First-principles data

mTASK predicts that BaSrPb4Te6 [C2/m] (remark: doubtful) has an electron effective mass m* of 0.18 m_0.
MACE-MPA-0 (machine-learned potential) predicts that strontium nickel copper antimonide (Sr₂NiCuSb₂) [P-6m2, #187] ((0001) plane strained biaxially by -2.4%) has a lowest ω_opt(Γ) (< 0 if imaginary) of 61.61 cm⁻¹.
HSE06 gives hexagonal Mg₃BN₃ ((0001) plane strained biaxially by -3%) a volume of 11.8 Å³ per atom. When unstrained Mg3BN3 (P63/mmc) is measured, the volume is 12.46 Å³/atom (diffraction).
r2SCAN gives Mg2Zn2S3Te [Amm2] an electron effective mass m* of 0.22 m_0.